cubic Mg<sub>3</sub>SnO [#221]
functional: SevenNet-l3i5 (machine-learned potential)
B<sub>0</sub>: 87 GPa

wurtzite HgTe
functional: DFT-PBEsol
B<sub>0</sub>: 42 GPa
experiment: HgTe (F-43m): bulk modulus 45.5 GPa

cubic ordered Cd<sub>0.25</sub>Hg<sub>0.75</sub>Te [#215]
functional: DFT-PBEsol
B<sub>0</sub>: 42 GPa

MoTaN2 [Pnnm]
functional: PET-MAD-S 1.6 (machine-learned potential)
B<sub>0</sub>: 278 GPa

Cd4S2SeTe [C2/m]
functional: MACE-MPA-0 (machine-learned potential)
B<sub>0</sub>: 53 GPa

Th2GaH4 [I4/mcm]
functional: DFT-r2SCAN
B<sub>0</sub>: 104 GPa

Mg2SnGeO6 [R3]
functional: DFT-PBE
B<sub>0</sub>: 155 GPa

trigonal InAl<sub>2</sub>As<sub>3</sub> [#156]
functional: PET-OMAD-S (machine-learned potential)
B<sub>0</sub>: 62 GPa

tetragonal K<sub>2</sub>Ca<sub>2</sub>AsSb [#99]
functional: DFT-PBE
B<sub>0</sub>: 20 GPa

rhombohedral C<sub>4</sub>Si [#166]
functional: DFT-r2SCAN
B<sub>0</sub>: 302 GPa

orthorhombic PdNi<sub>7</sub> [#47]
functional: SevenNet-0 (machine-learned potential)
B<sub>0</sub>: 218 GPa

In3Tl2AlSb6 [C222]
functional: SevenNet-0 (machine-learned potential)
B<sub>0</sub>: 37 GPa

alpha-Sn [Fd-3m]
functional: rev-vdW-DF2
B<sub>0</sub>: 38 GPa
experiment: bulk modulus 43 GPa (diamond cubic (alpha))

monoclinic SnPtS<sub>4</sub> [#10]
functional: PET-MAD-S 1.6+D3(BJ) (machine-learned potential)
B<sub>0</sub>: 46 GPa

trigonal ordered Sn<sub>0.25</sub>Si<sub>0.75</sub>C [#156]
functional: PET-OMat-S (machine-learned potential)
B<sub>0</sub>: 175 GPa

zinc-blende CdTe [F-43m]
functional: PET-OMAD-S (machine-learned potential)
B<sub>0</sub>: 41 GPa
experiment: bulk modulus 43.7 GPa

tetragonal Sr<sub>2</sub>TiNbO<sub>6</sub> [#123]
functional: SevenNet-0 (machine-learned potential)
B<sub>0</sub>: 165 GPa

monoclinic Cd<sub>2</sub>HgF<sub>6</sub> [#15]
functional: SevenNet-0+D3(BJ) (machine-learned potential)
B<sub>0</sub>: 85 GPa

orthorhombic In<sub>3</sub>PAs<sub>2</sub> [#44]
functional: DFT (LDA)
B<sub>0</sub>: 63 GPa

cubic SiPb [#216]
functional: SevenNet-l3i5 (machine-learned potential)
B<sub>0</sub>: 60 GPa

Na2CoAlO4 [C2/m]
functional: DFT-PBEsol
B<sub>0</sub>: 146 GPa

fcc Li
functional: DFT-PBEsol
B<sub>0</sub>: 14 GPa
experiment: Li (Im-3m): bulk modulus 12.1 GPa

trigonal GaAl<sub>2</sub>As<sub>3</sub> [#156]
functional: DFT-PBE
B<sub>0</sub>: 65 GPa

trigonal Cd<sub>2</sub>HgS<sub>2</sub>Se [#156]
functional: Stillinger-Weber (force field)
B<sub>0</sub>: 59 GPa

monoclinic Fe<sub>5</sub>Pt<sub>3</sub>Ni<sub>4</sub> [#6]
functional: MACE-MPA-0 (machine-learned potential)
B<sub>0</sub>: 190 GPa

YGaAl2N4 [Pm]
functional: MACE-MPA-0 (machine-learned potential)
B<sub>0</sub>: 150 GPa

tetragonal RuCoNi [#107]
functional: PET-OMat-S (machine-learned potential)
B<sub>0</sub>: 187 GPa

Co3TlN [Pm-3m, cubic]
functional: PET-OMat-S (machine-learned potential)
B<sub>0</sub>: 181 GPa

orthorhombic Ni<sub>6</sub>Sn<sub>2</sub>BiSb [#25]
functional: MACE-MPA-0 (machine-learned potential)
B<sub>0</sub>: 114 GPa

monoclinic YNbO<sub>4</sub> [#14]
functional: SevenNet-l3i5 (machine-learned potential)
B<sub>0</sub>: 166 GPa

rhombohedral Sc<sub>2</sub>CaHfO<sub>6</sub> [#146]
functional: SevenNet-l3i5 (machine-learned potential)
B<sub>0</sub>: 150 GPa

hexagonal TiS<sub>2</sub> [#194]
functional: DFT (LDA)
B<sub>0</sub>: 58 GPa
experiment: TiS2 (P-3m1): bulk modulus 45.9 GPa (by x-ray diffraction under pressure)